{"formula": "InAlPAs", "sg": "R3m", "case": "+0.5% biaxial strain in the (0001) plane", "xc": "r2SCAN", "calculated band gap [eV]": 1.7}
{"formula": "chalcopyrite silver gallium ditelluride", "case": "ε_biax = +3% in the (110) plane, all other strains zero", "xc": "DD-r²SCANH", "calculated band gap [eV]": 1.1, "experiment": "unstrained AgGaTe2 (I-42d): band gap 1.32 eV"}
{"formula": "V6C3N2", "sg": "C2/m", "xc": "AM05", "calculated band gap [eV]": 0.0}
{"formula": "CuKCl2", "sg": "I-42d", "case": "(001) plane strained biaxially by +0.75%", "xc": "r2SCAN", "calculated band gap [eV]": 1.8}
{"formula": "Zn3HgCdSe5", "sg": "Imm2", "xc": "DD-RSH-CAM", "calculated band gap [eV]": 1.8}
{"formula": "TaHf2YO8", "sg": "I-4m2", "case": "using the YGe2TaO8 cell parameters", "xc": "DD-RSH-CAM", "calculated band gap [eV]": 6.3}
{"formula": "GaScN2", "sg": "Amm2", "case": "using the ScInN2 cell parameters", "xc": "PBEsol", "remark": "doubtful: the gap is so narrow that the bands may be crossed or inverted", "calculated band gap [eV]": 0.1}
{"formula": "Ga2Na2Se3Te", "sg": "C2", "xc": "SCAN0", "calculated band gap [eV]": 3.5}
{"formula": "MgCd3Se4", "sg": "I-42m", "xc": "HSE06", "calculated band gap [eV]": 2.0}
{"formula": "AuMoZr2", "sg": "Fm-3m", "case": "(001) plane strained biaxially by +3%", "xc": "MS-PBEl", "calculated band gap [eV]": 0.0}
{"formula": "Cu3TlS2", "sg": "P-3m1", "xc": "LDA", "calculated band gap [eV]": 0.7}
{"formula": "Al2NbCu", "sg": "P4/mmm", "case": "using the TiNbAl2 cell parameters", "xc": "OFR2", "calculated band gap [eV]": 0.0}